Calculated properties

cyclohexasulfur (sulfur) by r2SCAN meta-GGA → longitudinal sound speed cl 2.58 km/s, vT 1.55 km/s, Debye temperature TD 167 K; vs lab value: S (α, orthorhombic, Fddd): Debye temperature = 527 K (298 K)
ammonium dihydrogen arsenate (I4̄2d) by LAK → formation enthalpy -0.9 eV per atom; vs lab value: formation enthalpy = -1059.8 kJ/mol (single crystal, 298.15 K)
beta-silver iodide (P6₃mc) by optB86b-vdW → polycrystalline shear modulus G 4.47 GPa, E_iso 12.8 GPa, ν_iso 0.430, stiffness matrix element C11 36.2 GPa, stiffness matrix element C12 27.9 GPa, stiffness matrix element C13 25.9 GPa; vs lab value: shear modulus = 4.4 GPa (β), Young's modulus = 12 GPa (β), Poisson's ratio = 0.4 (β), C11 = 29.3 GPa (wurtzite, 298 K), C12 = 21.3 GPa (wurtzite, 298 K), C13 = 19.6 GPa (β, single crystal, 298 K, constant electric field)
Cs2HgCl4 (Pnma) by vdW-DF-cx → polycrystalline shear modulus G 4.12 GPa, E_iso 10.9 GPa, ν_iso 0.327, stiffness matrix element C11 30.9 GPa, stiffness matrix element C12 6.7 GPa, stiffness matrix element C13 6.2 GPa
FeSi-type manganese monosilicide by r2SCAN+D3 → m_spin(Mn) 2.16 μB; vs lab value: ordered moment = 0.4 μB (B20, for Mn, approximate, helical ordered state)
barium orthotitanate (P2₁/c) by r2SCAN0 → unit-cell edge length a 6.126 Å, lattice parameter b 7.651 Å, lattice parameter c 11.829 Å, lattice angle β 117.43 degrees
L12 SnPd₃ by r2SCAN meta-GGA → formation enthalpy -0.5 eV per atom
InYBa₂Se₅ (Cmc2₁) by r2SCAN meta-GGA → cell volume per atom 30 A^3/atom; vs lab value: volume = 29.37 Å³/atom (153 K, diffraction)
half-Heusler SnIrMn by HSEsol → cell volume per atom 19 A^3/atom; vs lab value: volume = 19.69 Å³/atom (diffraction)
nickel phosphorus trisulfide (C2/m) by HSE06 hybrid DFT (remark: in its own antiferromagnetic order) → net spin moment 0.0 μ_B/atom
GaTiCo₂ (Fm3̄m) by r2SCAN+D4 → unit-cell edge length a 5.800 Å; vs lab value: a = 5.85 Å (Heusler)
thorium oxytelluride (P4/nmm) by B3LYP (remark: it relaxed far from the starting structure) → formation enthalpy -2.9 eV per atom
orthorhombic strontium plumbate (Pnma) by PBE+D3 → unit-cell edge length a 6.060 Å, lattice parameter b 8.394 Å, lattice parameter c 5.897 Å; vs lab value: a = 5.964, b = 8.32, c = 5.86 Å (diffraction, on the paper's own axes)
ZnEr₂BaO₅ (Pnma) by BLYP → unit-cell edge length a 12.467 Å, lattice parameter b 5.773 Å, lattice parameter c 7.184 Å; vs lab value: a = 12.262, b = 5.681, c = 7.032 Å (diffraction, on the paper's own axes)
B33 NiZr (Cmcm) by rev-vdW-DF2 → formation enthalpy -0.5 eV per atom; vs lab value: formation enthalpy = -97.1 kJ/mol, or -0.503 eV/atom (powder, calorimetry)
half-Heusler NiDySb by PBE+D3 → cell volume per atom 21 A^3/atom; vs lab value: volume = 20.92 Å³/atom (diffraction)
inverse spinel magnesium indium sulfide (Imma) by revPBE → cell volume per atom 23 A^3/atom; vs lab value: MgIn2S4 (Fd-3m): volume = 21.80 Å³/atom (diffraction)
defect stannite In₂HgTe₄ by DFT (PBEsol) → formation enthalpy -0.3 eV per atom
beta-potassium hexafluoroaluminate by PET-MAD (a learned potential that was trained on r2SCAN), at its own relaxed structure and not DFT's → formation enthalpy -3.5 eV per atom; vs lab value: K3AlF6 (tetragonal, I41/a): formation enthalpy = -3.4475 eV/atom (298 K)
Fe₂BaSe₃ (Pnma) by AM05 → m_spin(Fe) 2.06 μB; vs lab value: ordered moment = 2.8 μB (orthorhombic Pnma, powder, for Fe, neutron scattering)
Zn2In2S5 (R3m) by HSEsol → cell volume per atom 22 A^3/atom; vs lab value: volume = 22.00 Å³/atom (diffraction)
Fe₄O₅ (Cmcm) by RPBE → m_spin(Fe) 3.48 μB, m_spin(O) 0.16 μB
inverse Heusler Fe2CoSi (F-43m) by DFT-LDA → cell volume per atom 10 A^3/atom
trogtalite (cobalt diselenide) by OFR2 → m_spin(Co) 0.93 μB
ZrI3 (Pmmn) by r2SCAN meta-GGA → formation enthalpy -1.1 eV per atom; vs lab value: ZrI3 (phase not stated): formation enthalpy = -397.48 kJ/mol (298 K)
tetragonal tungsten disilicide by PBE0 → stiffness matrix element C33 608 GPa, stiffness matrix element C44 232 GPa, stiffness matrix element C66 225 GPa; vs lab value: C33 = 552.3 GPa, C44 = 211.6 GPa, C66 = 217.5 GPa
orpiment (arsenic trisulfide) by RPBE → unit-cell edge length a 5.069 Å, lattice parameter b 13.626 Å, lattice parameter c 12.435 Å, lattice angle β 114.06 degrees; vs lab value: a = 4.22, b = 9.57, c = 11.46 Å (monoclinic layered orpiment, powder XRD, on the paper's own axes)
inverse spinel magnesium ferrite (Imma) by B3LYP → calculated minimum direct energy gap 3.04 eV
chalcopyrite silver aluminum sulfide by vdW-DF3-opt2 → cell volume per atom 21 A^3/atom; vs lab value: volume = 20.80 Å³/atom (diffraction)
BaLa2In2Se7 (Pbam) by optB86b-vdW → formation enthalpy -1.5 eV per atom
CsLiSO4 (Pnma) by LAK → cell volume per atom 16 A^3/atom; vs lab value: volume = 16.25 Å³/atom (diffraction)
PdErSb (F4̄3m) by LAK → cell volume per atom 24 A^3/atom